Simulation summary

1. W8Hg (I4/mmm, #139), in the Ta8Hg lattice: HSE12s calculated energy gap 0.0 eV
2. Cd2InN (P63/mmc, #194): PET-MAD-S 1.6 (machine-learned potential) volume 19 Å³/atom
3. KHBr2 (I4/mcm, #140): HSE06+BSE refractive index at λ = 589 nm from the Bethe–Salpeter equation 1.931
4. Hf2Pd3Ag (P4mm): LDA ΔEf -0.7 eV atom⁻¹
5. Bi2O2Te (I4/mmm), +3% uniaxial strain along [001], other dimensions held: r²SCAN (remark: without LO-TO splitting) highest phonon wavenumber at q = 0 (without LO–TO splitting) 387 1/cm
6. MgInCl3 (Pm-3m, #221): SevenNet-0 (machine-learned potential) volume 25 Å³/atom
7. PdPt2Se6 (R-3, #148): r²SCAN mean density of states in a window of roughly ±0.4 eV centred on EF 0.309 states/eV per atom
8. MgAl2S4 (P-42m): r²SCAN+D3(BJ)-ATM volume 22 Å³/atom [measured: MgAl2S4 (Pnma): volume = 19.10 Å³/atom (diffraction)]